Calculated properties

Cl4LiTl (C2/m), free-standing 2D crystal, layer number N = 1 / r2SCAN+D4 / energy of cleavage: 0.14 J/m^2
Ag2Ir4Ni (Cm) / MACE-MPA-0 (machine-learned potential) / Debye temperature from elastic wave velocities: 303.2 K
As2Ga3InP2 (Amm2), Se-for-As substitution (Se_As), 1 of 8 replaced / PET-OMat-S (machine-learned potential) / ΔE_sub: -0.25 eV
GaMnNiRu (F-43m), neutral Ru-on-Ga antisite (Ru_Ga), 32-site supercell / DFT-r2SCAN / DOS within ~0.4 eV of E_F: 0.479 states/eV per atom / spin polarization ratio near the Fermi energy: 59.85 % / total spin moment per cell: 37.02 μ_B / maximum local spin moment: 3.613 μ_B
Ge4InLa2Pt3 (P-4m2), neutral Ge-on-Pt antisite (Ge_Pt) (5-fold site), 30-site supercell / DFT-PBEsol / DOS within ~0.4 eV of E_F: 0.302 states/eV per atom
(010) Pd6YZn5 surface (Cmmm), film thickness 18.5 Å / DFT-r2SCAN / average distance from each atom to its closest neighbor: 2.651 Å / extent of the slab's atomic coordinates along the surface normal: 16.95 Å / shortest interatomic distance d_min: 2.607 Å
Au4SnSr (F-43m) / AM05 / calculated ε(lowest unoccupied) − ε(highest occupied): 0.000 eV
(001) GeTa surface (P213), film thickness 7.6 Å / HSE12 / calculated energy gap: 0.00 eV
beta′-MoO3 (P21/c) / DFT-HSE06 (remark: doubtful) / enthalpy of formation: -1.88 eV atom⁻¹; vs experiment: MoO3 (molybdite, Pnma): formation enthalpy -745.2 kJ/mol (298 K)
(010) AgCdGaTe3 surface (Cm), film thickness 4.4 Å / r2SCAN+D3(BJ) / electron affinity: 3.23 eV
calcium hexafluorotitanate (CaTiF6) (C2/m), Lu-for-Ca substitution (Lu_Ca), 1 of 4 replaced / WC / total spin moment per cell: 1 μ_B / maximum local spin moment: 0.315 μ_B
sulvanite (Cu3S4V) / SCAN / calculated energy gap: 1.23 eV; vs experiment: optical gap 1.3 eV (at an unstated temperature, by infrared absorption)